Relaxed structures from a DFT study of interstitial Fe in Bi2Te3 (R-3m)

They can include metastable forms and reference structures, such as a clean host or a free molecule. Learned potentials proposed many of the starting structures, and made any amorphous part.

A periodic cell (20 Bi, 1 Fe and 30 Te atoms, charge -1, net moment 1 μB), relaxed in DD-RSH-CAM:
51
Lattice="-10.9873 3.8061 0 -2.1975 6.3435 -10.4599 -2.1975 -8.8809 -10.4599" pbc="T T T"
Bi -13.165 0.009 -18.887
Bi -8.79 0.012 -18.869
Te -10.981 -1.287 -17.154
Te -6.614 -1.312 -17.136
Te -13.23 2.502 -17.149
Te -8.828 2.498 -17.093
Te -8.795 -2.493 -14.328
Te -4.374 -2.483 -14.305
Te -13.176 -2.394 -14.277
Te -10.971 1.314 -14.284
Te -6.634 1.281 -14.255
Te -13.19 5.102 -14.312
Bi -6.606 -3.789 -12.597
Bi -11.011 3.809 -12.556
Bi -11.008 -3.729 -12.514
Bi -8.814 -0.045 -12.537
Bi -4.394 -0.001 -12.504
Bi -13.183 0.091 -12.506
Bi -6.706 3.744 -12.467
Bi -13.114 7.59 -12.548
Te -8.789 -5.051 -10.493
Te -4.408 -5.034 -10.476
Te -11.024 -1.312 -10.492
Te -6.57 -1.295 -10.465
Te -4.392 2.531 -10.457
Te -10.946 6.338 -10.463
Te -6.574 6.356 -10.469
Te -2.206 -1.236 -10.409
Te -8.864 2.471 -10.39
Bi -2.235 -6.475 -8.522
Bi -6.654 1.243 -8.48
Bi -8.706 5.101 -8.488
Bi -4.378 -2.629 -8.402
Bi -8.792 -2.548 -8.38
Bi -2.181 1.358 -8.406
Bi -4.41 5.046 -8.396
Bi -11.085 1.139 -8.3
Te -6.607 3.744 -6.691
Te -8.8 -0.064 -6.61
Te -4.386 0.026 -6.587
Te -2.206 3.843 -6.644
Te -10.911 4.13 -6.458
Te -2.277 -4.07 -6.425
Fe -1.955 -1.399 -6.356
Te -8.765 2.552 -3.855
Te -4.36 2.604 -3.871
Te -6.569 -1.226 -3.819
Te -2.217 -1.315 -3.65
Bi -6.587 1.306 -2.11
Bi -2.167 1.425 -2.09
Te -0.01 0.009 -0.034

A periodic cell (20 Bi, 1 Fe and 30 Te atoms, net moment 4 μB), relaxed in DD-RSH-CAM:
51
Lattice="-10.9873 3.8061 0 -2.1975 6.3435 -10.4599 -2.1975 -8.8809 -10.4599" pbc="T T T"
Bi -13.162 -0.023 -18.892
Bi -8.777 -0.005 -18.847
Te -13.232 2.515 -17.151
Te -10.981 -1.293 -17.131
Te -6.625 -1.306 -17.122
Te -13.185 -2.512 -14.255
Te -8.791 -2.483 -14.268
Te -4.377 -2.482 -14.286
Te -10.985 1.313 -14.284
Te -13.145 5.116 -14.26
Te -6.581 1.329 -14.133
Bi -6.585 -3.765 -12.564
Bi -13.218 0.007 -12.564
Bi -10.988 3.784 -12.562
Bi -11.005 -3.781 -12.493
Bi -8.862 -0.009 -12.502
Bi -4.352 0.039 -12.49
Bi -13.141 7.616 -12.505
Bi -6.555 3.893 -12.305
Te -8.782 -5.067 -10.478
Te -4.419 -5.149 -10.544
Te -11.013 -1.287 -10.455
Te -6.61 -1.251 -10.484
Te -13.175 2.533 -10.487
Te -10.954 6.363 -10.471
Te -8.793 2.543 -10.44
Te -4.371 2.521 -10.442
Te -2.199 6.337 -10.448
Te -6.562 6.419 -10.382
Bi -4.427 -2.623 -8.621
Bi -2.238 -6.421 -8.421
Bi -8.827 -2.54 -8.422
Bi -6.63 1.231 -8.437
Bi -10.98 1.292 -8.364
Bi -2.119 1.279 -8.425
Bi -4.396 5.035 -8.362
Bi -8.75 5.068 -8.362
Te -4.4 -0.058 -6.795
Te -8.823 -0.04 -6.666
Te -2.191 3.752 -6.657
Te -2.256 -3.824 -6.645
Te -6.604 -3.728 -6.573
Te -10.984 3.763 -6.643
Te -6.603 3.751 -6.641
Fe -4.392 -2.534 -5.235
Te -2.179 -1.344 -3.892
Te -6.528 -1.251 -3.821
Te -8.736 2.562 -3.774
Te -4.355 2.576 -3.803
Bi -2.204 1.275 -2.078
Bi -6.545 1.346 -2.046

A periodic cell (20 Bi and 30 Te atoms), relaxed in DD-RSH-CAM with forces of up to 0.16 eV/Å left:
50
Lattice="-10.9873 3.8061 0 -2.1975 6.3435 -10.4599 -2.1975 -8.8809 -10.4599" pbc="T T T"
Bi -8.786 -0.016 -18.854
Bi -13.188 -0.025 -18.845
Te -11.004 -1.317 -17.109
Te -6.605 -1.317 -17.105
Te -13.201 2.495 -17.104
Te -13.146 -2.478 -14.26
Te -8.756 -2.478 -14.255
Te -4.372 -2.481 -14.263
Te -10.957 1.332 -14.272
Te -6.573 1.336 -14.287
Te -13.159 5.152 -14.278
Bi -4.388 0.051 -12.557
Bi -6.585 3.85 -12.55
Bi -10.976 -3.779 -12.524
Bi -6.58 -3.767 -12.499
Bi -13.174 0.039 -12.517
Bi -8.788 0.037 -12.521
Bi -10.978 3.851 -12.548
Bi -13.167 7.668 -12.51
Te -13.174 -5.063 -10.46
Te -4.379 -5.07 -10.457
Te -10.975 -1.263 -10.471
Te -6.592 -1.259 -10.462
Te -13.186 2.56 -10.488
Te -8.781 2.558 -10.48
Te -4.392 2.558 -10.474
Te -10.976 6.358 -10.459
Te -6.576 6.351 -10.467
Te -8.782 -5.076 -10.444
Bi -2.188 -6.345 -8.354
Bi -8.787 -2.551 -8.404
Bi -4.397 -2.551 -8.423
Bi -2.199 1.25 -8.406
Bi -10.986 1.255 -8.449
Bi -6.595 1.26 -8.417
Bi -8.793 5.058 -8.404
Bi -4.391 5.051 -8.405
Te -6.601 -3.844 -6.668
Te -2.206 -3.85 -6.68
Te -8.803 -0.035 -6.676
Te -4.419 -0.036 -6.671
Te -11.008 3.764 -6.673
Te -6.609 3.763 -6.659
Te -2.22 3.751 -6.647
Te -6.562 -1.19 -3.823
Te -2.157 -1.199 -3.817
Te -8.752 2.597 -3.807
Te -4.358 2.601 -3.795
Bi -6.567 1.309 -2.057
Bi -2.176 1.3 -2.052

A periodic cell (20 Bi, 1 Fe and 30 Te atoms, net moment 2 μB), relaxed in DD-RSH-CAM with forces of up to 0.11 eV/Å left:
51
Lattice="-10.9873 3.8061 0 -2.1975 6.3435 -10.4599 -2.1975 -8.8809 -10.4599" pbc="T T T"
Bi -13.159 -0.003 -18.891
Bi -8.807 0.001 -18.855
Te -10.993 -1.297 -17.154
Te -13.219 2.483 -17.159
Te -6.626 -1.315 -17.141
Te -8.807 2.481 -17.091
Te -8.776 -2.506 -14.305
Te -13.15 -2.41 -14.282
Te -10.946 1.304 -14.253
Te -13.16 5.053 -14.291
Te -4.36 -2.476 -14.248
Te -6.594 1.248 -14.218
Bi -6.603 -3.805 -12.573
Bi -13.152 7.538 -12.621
Bi -10.997 -3.734 -12.508
Bi -8.785 -0.055 -12.529
Bi -4.399 -0.014 -12.453
Bi -13.155 0.069 -12.501
Bi -10.989 3.798 -12.512
Bi -6.679 3.765 -12.467
Te -4.398 -5.056 -10.485
Te -8.788 -5.039 -10.479
Te -10.999 -1.304 -10.465
Te -4.399 2.549 -10.459
Te -10.97 6.361 -10.499
Te -6.583 6.358 -10.484
Te -6.564 -1.294 -10.433
Te -2.191 -1.252 -10.389
Te -8.824 2.5 -10.424
Bi -2.205 -6.538 -8.577
Bi -6.613 1.228 -8.452
Bi -8.712 5.117 -8.539
Bi -4.37 -2.665 -8.367
Bi -8.78 -2.533 -8.36
Bi -2.221 1.393 -8.382
Bi -4.431 5.065 -8.392
Bi -11.063 1.199 -8.322
Te -6.645 3.757 -6.718
Te -2.213 3.868 -6.652
Te -8.807 -0.034 -6.619
Te -2.322 -4.128 -6.55
Te -4.392 0.192 -6.504
Te -10.952 4.056 -6.547
Fe -2.058 -1.441 -6.404
Te -4.379 2.627 -3.882
Te -6.568 -1.216 -3.795
Te -8.781 2.572 -3.848
Te -2.226 -1.273 -3.673
Bi -6.606 1.319 -2.105
Bi -2.192 1.489 -2.071
Te -0.013 -0.014 -0.038

A periodic cell (20 Bi, 1 Fe and 30 Te atoms, charge +3, atomic moments summing to 4.3 μB), relaxed in r2SCAN+rVV10:
51
Lattice="-10.9873 3.8061 0 -2.1975 6.3435 -10.4599 -2.1975 -8.8809 -10.4599" pbc="T T T"
Bi -8.822 -0.151 -18.958
Bi -13.273 -0.008 -18.939
Te -6.61 -1.324 -17.158
Te -11.045 -1.29 -17.069
Te -8.798 2.44 -17.129
Te -13.192 2.462 -17.083
Fe -10.982 1.227 -16.496
Te -13.191 -2.523 -14.27
Te -8.776 -2.531 -14.318
Te -4.372 -2.516 -14.269
Te -6.549 1.262 -14.278
Te -13.135 5.125 -14.296
Te -10.974 1.288 -13.941
Bi -6.64 -3.817 -12.611
Bi -6.557 3.774 -12.554
Bi -13.195 7.635 -12.552
Bi -11.012 -3.833 -12.517
Bi -13.317 -0.087 -12.48
Bi -8.64 -0.139 -12.488
Bi -4.33 0.029 -12.524
Bi -10.933 4.025 -12.487
Te -8.788 -5.098 -10.486
Te -10.961 -1.281 -10.455
Te -6.553 -1.318 -10.457
Te -4.383 2.509 -10.475
Te -6.599 6.295 -10.473
Te -2.202 6.319 -10.473
Te -10.991 6.368 -10.459
Te -4.425 -5.141 -10.415
Te -13.165 2.52 -10.419
Te -8.779 2.525 -10.433
Bi -2.316 -6.319 -8.546
Bi -8.785 -2.501 -8.497
Bi -4.221 -2.45 -8.466
Bi -8.79 4.843 -8.534
Bi -10.962 1.206 -8.353
Bi -6.545 1.223 -8.387
Bi -2.181 1.264 -8.373
Bi -4.411 5.022 -8.402
Te -2.213 -3.884 -6.68
Te -10.987 3.739 -6.65
Te -6.621 3.733 -6.672
Te -2.214 3.77 -6.652
Te -8.777 -0.078 -6.65
Te -4.377 -0.049 -6.633
Te -2.178 -1.262 -3.865
Te -4.377 2.557 -3.864
Te -6.549 -1.232 -3.837
Te -8.767 2.573 -3.829
Bi -2.235 1.22 -2.133
Bi -6.575 1.318 -2.086
